When TiNbOs (Cmcm) is calculated with r2SCAN meta-GGA, the magnetic moment per atom is 0.00 μ_B/atom.
When Mn13Ge2 (P-1) is calculated with r2SCAN+rVV10, the E_form is -0.05 eV/atom.
We ran HSE06 hybrid DFT on ZrSn2O6 (P-31m) and found that its calculated band-gap energy is 5.00 eV.
We ran r2SCAN meta-GGA on LiBaP (P63/mmc) and found that its calculated band-gap energy is 1.37 eV.
When Heusler Co2MnSn is calculated with r2SCAN meta-GGA, the average volume per atom is 13.2 A^3/atom. As measured, it has a volume of 13.57 Å³/atom (diffraction).
When Ge2Te (Cmcm) is calculated with r2SCAN+D4, the G-modulus is 20 GPa and the Young's modulus (Y) is 50 GPa.
We ran r2SCAN+rVV10 on sillenite Bi12GeO20 and found that its average volume per atom is 15.7 A^3/atom. As measured, Bi12GeO20 (I23) has a volume of 15.82 Å³/atom (diffraction).
When TaPdPt2 (Pmmn) is calculated with r2SCAN meta-GGA, the theoretical density is 18.22 g/cm3, the formation energy with respect to competing phases is -34 meV per atom, the cohesion energy is 6.58 eV/atom and the DOS at the Fermi level is 0.41 per eV per atom.
We ran DFT (PBEsol) on GaPb2Sb(112) (I-42d) and found that its specific surface energy is 0.36 J m⁻².
We ran r2SCAN meta-GGA on Pd2SnSb (P-6m2) and found that its theoretical density is 9.25 g/cm3, its formation energy with respect to competing phases is -5 meV per atom, its cohesion energy is 3.95 eV/atom and its DOS at the Fermi level is 0.35 per eV per atom.
We ran HSE06 hybrid DFT on Zr3SnO8 (P-43m) and found that its ω of the strongest Raman line (ω > 50 cm⁻¹, HSE06) is 157 cm^-1, its HSE06 Raman efficiency of the most intense line above 50 cm⁻¹ is 546.0 10⁻⁹ per cm and steradian, its HSE06 Raman efficiency summed over all non-longitudinal modes above 50 cm⁻¹ is 917.3 10⁻⁹ per cm and steradian, its HSE06 area fraction of the strongest peak in the Raman spectrum is 60 % and its frequency of the highest optical mode at Γ calculated with the HSE06 hybrid functional, neglecting LO–TO splitting is 740 cm^-1.
When Th3IrTe2 (C2/m) is calculated with r2SCAN meta-GGA, the Ead of H using r²SCAN is -0.70 eV, the r²SCAN adsorption energy of OH is -2.19 eV and the r2SCAN adsorption energy of H relative to that of OH is 1.48 eV.
We ran r2SCAN meta-GGA on a neutral Ca vacancy in SrCaSn (Pnma) (Ca-rich) and found that its E_form is 2.49 eV.
When Sc6FeTe2 (P-62m) is calculated with r2SCAN meta-GGA, the elongation ratio of the Wulff shape is 1.461, the flatness of the equilibrium crystal shape is 1, the area fraction of the dominant facet family in the Wulff shape is 62 %, the average surface energy γ_avg of the Wulff particle is 0.93 J m⁻², the formation energy at a particle size of 5 nm is -0.485 eV/atom and the sphericity of the equilibrium crystal shape is 0.91.
When Li2PtSb (F-43m) is calculated with r2SCAN+rVV10, the magnetic moment per atom is 0.00 μ_B/atom.
When MgHg4Te5 (I-4) is calculated with r2SCAN+rVV10, the theoretical density is 7.06 g/cm3, the formation energy with respect to competing phases is 11 meV per atom and the cohesion energy is 2.05 eV/atom.
When Pd8Pb(301) (I4/mmm) is calculated with r2SCAN meta-GGA, the molecular H2S adsorption energy (DFT, r2SCAN) is -0.78 eV.
When Ti2V4O9(01-12) (P-3c1) is calculated with r2SCAN+U, the VBM depth below vacuum is 4.09 eV.
We ran r2SCAN+rVV10 on Sc2Te (P4/nmm) (remark: the magnetic order is undecided) and found that its magnetic moment per atom is 0.00 μ_B/atom.
When Ba3MgSn3 (C2/m) is calculated with r2SCAN+rVV10, the average volume per atom is 36.1 A^3/atom.
We ran r2SCAN meta-GGA on Zr4C2O (C2/m) and found that its E_form is -1.50 eV/atom.
When CsCuO (Cmcm) is calculated with HSE06 hybrid DFT, the E_form is -0.98 eV/atom.
When Li4TaO5 (I4/m) is calculated with r2SCAN meta-GGA (remark: with most of the surface rearranged), the elongation ratio of the Wulff shape is 1.06, the flatness of the equilibrium crystal shape is 1, the area fraction of the dominant facet family in the Wulff shape is 51 %, the average surface energy γ_avg of the Wulff particle is 0.48 J m⁻², the formation energy at a particle size of 5 nm is -2.341 eV/atom and the sphericity of the equilibrium crystal shape is 0.89.
We ran r2SCAN meta-GGA on thortveitite-type Ca2As2O7(110) and found that its depth of the conduction band minimum below the vacuum level in semilocal DFT is 2.38 eV and its ionization potential (semilocal DFT) is 6.85 eV.
We ran DFT (PBEsol) on O_i in ScHf3N4 (Pm-3m) (remark: sensitive to the k-mesh) and found that its interstitial oxygen binding energy is 0.36 eV.
When AgAlSiSe4 (I-4) is calculated with r2SCAN+rVV10, the bulk modulus B0 is 43 GPa.
When beta-SnSe (Cmcm) is calculated with G₀W₀@r2SCAN, the calculated Eg^QP (G₀W₀) is 0.69 eV. As measured, SnSe (orthorhombic distorted rocksalt) has a band gap of 0.9 eV.
We ran G0W0 with spin-orbit coupling on normal spinel MgIn2S4 and found that its calculated band-gap energy is 3.10 eV.
We ran r2SCAN+rVV10 on Ag2ZnSnTe3S (Cm) and found that its theoretical density is 5.82 g/cm3, its formation energy with respect to competing phases is 100 meV per atom, its cohesion energy is 3.02 eV/atom and its DOS at the Fermi level is 0.01 per eV per atom.
When LiSc3Te4 (I4/mmm) is calculated with r2SCAN+rVV10, the average volume per atom is 25.1 A^3/atom.
We ran HSEsol on smirnite (Bi2O2(TeO3)) and found that its magnetic moment per atom is 0.00 μ_B/atom.
We ran r2SCAN+rVV10 on HgBeSe2 (I-42d) and found that its average volume per atom is 22.0 A^3/atom.